DFT results

When PdTa2 in P4/nmm (+2.25% shear deformation between [001] and [100]) is calculated with GGA-PBEsol, the lowest optical phonon at the zone centre (negative if imaginary) is 82.27 cm⁻¹.

When SnAl2Co2Si in Imma is calculated with HISS, the density of states within about 0.4 eV of the Fermi level is 0.205 states/eV per atom, the spin polarisation near the Fermi level is 15.37 % and the largest spin moment on one atom is 0.864 μB.

We ran GGA-PBEsol on ScInB2As4 in I-42m and found that its formation energy is -0.04 eV per atom.

We ran PET-MAD-S 1.6+D3(BJ) (machine-learned potential) on ε-diindium trisulfide (remark: without LO-TO splitting) and found that its highest zone-center phonon frequency is 353 cm⁻¹. In the lab, In2S3 (beta, I41/amd) shows a highest zone-centre phonon of 368 cm⁻¹ (300 K, Raman).

When FeB-type HfSi in Pnma (at 7.5 GPa) is calculated with r²SCAN, the volume is 16.2 Å³ per atom. In experiments on HfSi (Pnma) at ambient pressure, the volume is 16.97 Å³/atom (diffraction).

When CdGePBi in I212121 is calculated with r²SCAN, the lowest optical phonon at the zone centre (negative if imaginary) is 36.14 cm⁻¹.

We ran r²SCAN+D3(BJ)-ATM on ZrS2Br2 in C2/m (-1% biaxial strain in the (001) plane) and found that its calculated band gap is 1.71 eV.

We ran HSE on Ga3AlCaO7 in P1 (uniaxial strain ∥ [010]: -1%) and found that its longest distance from O to its first shell of neighbours is 1.888 Å and its mean transverse strain is 0.364 %.

We ran GGA-PBEsol on PbMgSnS3 in P3m1 and found that its volume is 22.4 Å³ per atom.

We ran SCAN+rVV10 on ZnCuMgAu in F-43m (remark: doubtful: it includes the strain energy of another functional's geometry) and found that its formation energy is -0.30 eV per atom.

We ran r²SCAN+rVV10 on PbC2N2S2 in P-1 and found that its lowest optical phonon at the zone centre (negative if imaginary) is 24.19 cm⁻¹.

When IrCuK2H6 in P-3m1 is calculated with GW (G0W0 from r²SCAN), the calculated band gap is 3.31 eV.

We ran HISS on GaHg3Ba2 in Pmm2 and found that its volume is 31.3 Å³ per atom.

When ZnN6 in P2_1/c (uniaxial strain ∥ [010]: -1.5%) is calculated with rVV10, the energy relative to the unstrained cell is 0.228 meV/atom and the uniaxial stress, positive in tension is -0.357 GPa.

When SrClBr in R-3m (+1% (11-20) biaxial strain, out-of-plane dimension fixed) is calculated with r²SCAN, the static dielectric constant is 8.1.

When ZnPd3Fe2 in P4/mmm is calculated with HSE, the volume is 14.5 Å³ per atom.

When dimagnesium silicate in Fddd is calculated with PET-MAD-S 1.6 (machine-learned potential), the volume is 10.4 Å³ per atom. Experimentally, Mg2SiO4 (Pnma) has a volume of 10.34 Å³/atom (diffraction).

We ran GGA-PBEsol on ZnHgSeS in Cc (uniaxial strain ∥ [010]: -2.4%) (remark: without LO-TO splitting) and found that its highest zone-center phonon frequency is 311 cm⁻¹.

When Ti3Ta2C2N3 in P3m1 is calculated with SevenNet-l3i5 (machine-learned potential), the elastic constant C44 is 71.83 GPa, the Poisson's ratio (Hill average) is 0.309, the longitudinal speed of sound in a polycrystal is 6.841 km/s, the transverse speed of sound in a polycrystal is 3.597 km/s and the elastic Debye temperature is 543.6 K.

When MgLu3O in Pmmm (on the lattice of MgSc3O) is calculated with HSE, the calculated band gap is 0.00 eV.

We ran OFR2 on Sr3SiO in Imma and found that its hole mass (harmonic mean over directions) is 0.129 m_e.

When Ba4SSe3 in P4/mmm is calculated with HSE03 (remark: without LO-TO splitting), the highest zone-center phonon frequency is 194 cm⁻¹.

When ordered GaP0.4As0.6 in I-4m2 is calculated with r²SCAN, the volume is 21.7 Å³ per atom.

When AuSc3Y3Si2 in P-62m is calculated with GGA-PBEsol, the density is 5.404 g/cm³, the mean distance to the nearest neighbour is 2.882 Å, the lattice constant a is 7.429 Å, the lattice constant c is 4.209 Å and the mean distance from the Au site to its 9 nearest neighbours is 2.907 Å.